Computed values

Q: What does PET-OMAD-S+D3(BJ) (machine-learned potential) give for ordered Ag₂Te₀.₇₅Se₀.₂₅ (P1)?
A: The transverse speed of sound in a polycrystal is 1.065 km/s and the elastic Debye temperature is 132.2 K.

Experiment gives unstrained PtGe (Pnma) a band gap of 0 eV (a metal, no gap).
Task: estimate the HSE12s+SOC result for MnP-type PtGe (Pnma) (+0.75% biaxial strain in the (100) plane).
Answer: calculated band gap 0.00 eV

Task: estimate the HSE06 result for La₂Bi₂O₄SeS (Pm).
Answer: calculated band gap 3.27 eV

Task: estimate the r2SCAN result for Ag2HgSiS2Se2 (Fmm2) (remark: without LO-TO splitting).
Answer: highest zone-center phonon 480 cm-1

Task: estimate the HSE06 result for HfTi₂AlB (P4/mmm).
Answer: bulk modulus 140 GPa

Q: What does LDA give for VWN₂ (Pmm2)?
A: The volume is 9.1 Å³/atom.

Q: What does WC give for AgPd (I4₁/amd)?
A: The density of states within about 0.2 eV of the Fermi level is 0.345 states/eV per atom.

Task: estimate the HSE06+D3 result for Li₂H₆SO₃ (Amm2).
Answer: highest zone-centre vibration of the computed cell 3757 cm⁻¹

Task: estimate the HSE06 result for TiSi2C3 (Imm2).
Answer: electron effective mass 0.36 m_e

Q: What does r2SCAN+SOC give for Nb₂BAs (P6₃/mmc)?
A: The volume is 14.9 Å³/atom.

Q: What does LDA give for TlHCl (I4/mmm) (remark: without LO-TO splitting)?
A: The highest zone-center phonon is 4118 cm-1.

Task: estimate the HSEsol result for Y₂RuPdZn (Imm2) (on the lattice of Y2RuNiZn).
Answer: calculated band gap 0.00 eV

Q: What does PBEsol+DMFT give for Mo3AlGa2Sb3 (Fmm2)?
A: The largest lasting moment of a d shell in the paramagnet is 0.080 μB, the largest instantaneous moment of a d shell is 1.726 μB and the mass enhancement of the quasiparticles is 1.085.

Task: estimate the PBEsol result for Sr5Te3SSe (Cm).
Answer: static dielectric constant 12.3

Q: What does PBEsol give for ZnGaAlO₄ (I4̄)?
A: The volume is 12.4 Å³/atom.

Q: What does TASK give for CoAgCu₃ (R3m)?
A: The magnetic moment is 0.37 μB/atom.

Task: estimate the HISS result for Zr₂MgIn (Pmmm).
Answer: calculated band gap 0.00 eV

Q: What does PBEsol give for BeZn₃STe₃ (R3m)?
A: The elastic constant C13 is 32.39 GPa, the elastic constant C33 is 112.7 GPa, the elastic constant C44 is 25.45 GPa, the Poisson's ratio (Hill average) is 0.283, the longitudinal speed of sound in a polycrystal is 4.242 km/s and the transverse speed of sound in a polycrystal is 2.334 km/s.

Q: What does r2SCAN give for SrNb₂Ir₂ (I4/mmm)?
A: The formation energy is -0.50 eV/atom.

Q: What does SG4 give for La2S2BrI (Pmm2) (remark: doubtful: it includes the strain energy of another functional's geometry)?
A: The formation energy is -1.99 eV/atom.

Q: What does optPBE-vdW give for CuAg (P3̄m1)?
A: The volume is 15.4 Å³/atom.

Task: estimate the PET-OMAD-S (machine-learned potential) result for BaSr4 (R-3m).
Answer: formation energy 0.01 eV/atom

Q: What does r2SCAN+D3(BJ) give for Cu₂SbAsS₈ (C2)?
A: The hole mass (harmonic mean over directions) is 1.683 m_e.

Q: What does LDA give for La₆SbAs₂Te₃ (C2/m) (remark: doubtful: it includes the strain energy of another functional's geometry)?
A: The formation energy is -1.51 eV/atom.

Q: What does PBEsol give for AcSBr (P4/nmm) (-2.4% uniaxial strain along [001])?
A: The volume is 30.3 Å³/atom.

Q: What does r2SCAN+D3(BJ)-ATM give for Ca8Pd3Au (P422)?
A: The density of states within about 0.4 eV of the Fermi level is 0.575 states/eV per atom.

Q: What does HSE06 give for As₃BN₄ (P4̄3m)?
A: The density of states within about 0.2 eV of the Fermi level is 0.457 states/eV per atom.

Experimentally, NiTiO3 (R-3) has a saturation moment per atom of 0.446 μB (in a saturating field, 1.5 K, pulsed-field magnetisation).
Task: estimate the PBEsol+SOC result for ilmenite NiTiO₃ (R3̄) (remark: not the ground state).
Answer: magnetic moment 0.40 μB/atom

Q: What does HSE06 give for ordered Pb₂CdS₁.₅Se₁.₅ (C2/m) (+0.75% uniaxial strain along [010])?
A: The calculated band gap is 0.97 eV.

Q: What does HSE06 give for Sr2NiCuAs2 (P-6m2) (on the lattice of Sr2NiCuP2)?
A: The calculated band gap is 0.00 eV.

Task: estimate the HSE06 result for Mg₃BN₃ (P6₃/mmc) (-2% biaxial strain in the (0001) plane).
Answer: calculated band gap 2.84 eV

Q: What does HISS give for Ru₂CoCu (R3̄m) (remark: doubtful)?
A: The volume is 13.3 Å³/atom.